In the lab, unstrained In2Te5 (C2/c) shows a volume of 35.19 Å³/atom (diffraction). LDA gives In2Te5 (C2/m) (+2.25% [010] uniaxial strain) an atomic volume of 32 Å³/atom. MACE-MPA-0+D3(BJ) (machine-learned potential) gives MgBeZnSe3 (P3m1) (shear strain of +2.4% between the [1-100] and [0001] directions) an energy difference ΔE with respect to the unstrained lattice of 0.655 meV per atom and a τ of 0.390 GPa. r2SCAN gives Ba2CaS3 (P-3m1) a lowest q = 0 optical phonon frequency ν_opt (minus sign if imaginary) of 67.55 cm^-1, an average κL at 300 K of 3.495 W/(m·K), a lattice thermal conductivity perpendicular to the c axis at 300 K of 3.577 W/(m·K), a lattice thermal conductivity in the c direction at 300 K of 3.330 W/(m·K) and a directionally averaged lattice thermal conductivity at 300 K without isotope scattering of 3.517 W/(m·K). PBEsol predicts that Cu4SnSiS6 (Cm) (biaxially strained by -3.6% in the (001) plane) has a lowest q = 0 optical phonon frequency ν_opt (minus sign if imaginary) of 62.93 cm^-1. PBEsol predicts that Cs2Pb2I2Cl3Br (Amm2) has an atomic volume of 39 Å³/atom. BEEF-vdW gives HfSiO4 (I4_1/amd) a theoretical minimum direct energy gap of 5.683 eV. TASK gives VRuBi (F-43m) a hole conductivity effective mass (directional harmonic mean) of 0.730 m₀. r²SCAN+D3(BJ) predicts that Cs3PS3 (R3m) (-1.5% uniaxial strain along [1-100]) has a theoretical minimum direct energy gap of 2.852 eV. PBEsol gives Ti2NbSb (Ama2) an E_form of -0.4 eV/atom. HSE06 gives Ba2V3O9 (P21) a magnetization M of 0.1 Bohr magnetons per atom. LDA+SOC predicts that B12AsP (R3m) has an average electron effective mass of 0.37 m₀. PBEsol gives NaLiBe2Sb2 (P-3m1) (remark: without LO-TO splitting) a highest optical phonon frequency at Γ of 484 cm^-1. HSE06 predicts that Sc3AlO (Pmmm) has a theoretical VBM–CBM gap of 0.0 eV. LDA predicts that Y2Si2O7 (Fd-3m) has an E_form of -3.6 eV/atom. PBEsol predicts that Pb3HfTi2O9 (P4mm) has a hole conductivity effective mass (directional harmonic mean) of 0.498 m₀, a VRH shear modulus G of 33.74 GPa, a Hill Young's modulus EH of 91.96 GPa, an elastic constant C11 of 247.8 GPa and an elastic constant C12 of 100.3 GPa. revPBE0 gives Tl2GeS (I-42d) an atomic volume of 31 Å³/atom.